rhombohedral RuZrN₂ (R3̄m); PBEsol; lowest optical phonon at the zone centre (negative if imaginary): 130.4 cm⁻¹
WS3 (P4/ncc); MS2; theoretical smallest direct gap: 0.994 eV
CaGe2 (P-3m1); PET-OMat-S (machine-learned potential); shear modulus (Hill average): 31.80 GPa; Young's modulus (Hill average): 78.88 GPa; energy relative to the R-3m structure: 12.37 meV/atom; Poisson's ratio (Hill average): 0.240; longitudinal speed of sound in a polycrystal: 4.631 km/s; transverse speed of sound in a polycrystal: 2.708 km/s
Sn2GeSi2 (Imm2), +1.2% uniaxial strain along [100]; GFN1-xTB (tight binding); volume: 26.5 Å³/atom
orthorhombic ZrGeO₄ (Pmn2₁), biaxially strained by +3% in the (100) plane, cell otherwise fixed; LDA; hole mass (harmonic mean over directions): 1.959 m_e
orthorhombic Fe₃B; PBEsol; net magnetic moment: 1.25 μB/atom
monoclinic CuNi (C2/m); PBEsol; density of states within about 0.2 eV of the Fermi level: 1.074 states/eV per atom; mean Fermi velocity: 2.355 10⁵ m/s; spin polarisation near the Fermi level: -26.69 %; largest spin moment on one atom: 0.126 μB
rock salt LaS; PBE; density of states within about 0.2 eV of the Fermi level: 0.488 states/eV per atom; mean Fermi velocity: 8.362 10⁵ m/s; shear modulus (Hill average): 37.02 GPa; Young's modulus (Hill average): 96.64 GPa; elastic constant C11: 196.2 GPa; elastic constant C12: 25.97 GPa
layered perovskite Ta₂SrLi₂O₇ (I4/mmm), under uniaxial strain of +1.5% in the [001] direction; PBE; theoretical band gap: 2.18 eV; vs lab value: unstrained Ta2SrLi2O7 (I4/mmm): band gap = 3.9 eV (powder, diffuse reflectance)
monoclinic PtNi₂Pd₂Si₃ (Pm); PBE; density: 9.053 g/cm³; mean distance to the nearest neighbour: 2.348 Å; lattice constant a: 5.678 Å; lattice constant b: 2.953 Å; lattice constant c: 6.671 Å; β of the conventional cell: 91.89 °
cubic PbCsF₃; LDA; volume: 20.9 Å³/atom; vs lab value: volume = 22.12 Å³/atom (diffraction)
hexagonal Ga₂SbI (P6̄m2); rev-vdW-DF2; density of states within about 0.2 eV of the Fermi level: 0.348 states/eV per atom
NaLuS2 (R-3m); optB88-vdW; theoretical band gap: 2.27 eV
trigonal InAl₂Y₃N₆ (P31m); PBEsol; density: 4.862 g/cm³; mean distance to the nearest neighbour: 2.021 Å; lattice constant a: 6.137 Å; lattice constant c: 5.440 Å; mean distance from the Y site to its 4 nearest neighbours: 2.200 Å
monoclinic ordered Ga₀.₅Al₁.₅NP (Pm); PET-OMat-S (machine-learned potential); formation energy: -0.71 eV/atom
orthorhombic ordered W₀.₅Mo₀.₅Te₂ (Pmmn), [001] axis strained by +1.5%, remaining dimensions unchanged; PBE; theoretical smallest direct gap: 0.859 eV
monoclinic MoTiH (Cm), under uniaxial strain of -2% in the [001] direction; PBEsol; volume: 11.0 Å³/atom
hexagonal ReTaS₂Se₂ (P6̄m2); PBE; net magnetic moment: 0.06 μB/atom
tetragonal CoAgCaAs₂ (I4̄m2); PBE; volume: 19.1 Å³/atom
rhombohedral GaIn₆Sb₂As₅ (R3m); PBEsol; density: 5.587 g/cm³; mean distance to the nearest neighbour: 2.627 Å; lattice constant a: 4.354 Å; lattice constant c: 74.79 Å; mean distance from the Sb site to its 4 nearest neighbours: 2.768 Å
ScGe₂SbS₅, 2D sheet; HSE06 (remark: doubtful); ionization energy: 6.81 eV
tetragonal SnTiBa₂O₆ (P4/mmm), [001] axis strained by +2.4%, remaining dimensions unchanged; SCAN; mean electron effective mass: 0.39 m_e
rhombohedral AuCuO₂ (R3̄m); PBE; volume: 14.7 Å³/atom
tetragonal ordered Mg₀.₅Zn₀.₅O (P4/mmm), (001) in-plane biaxial strain of -1.5%; PBEsol; volume: 9.4 Å³/atom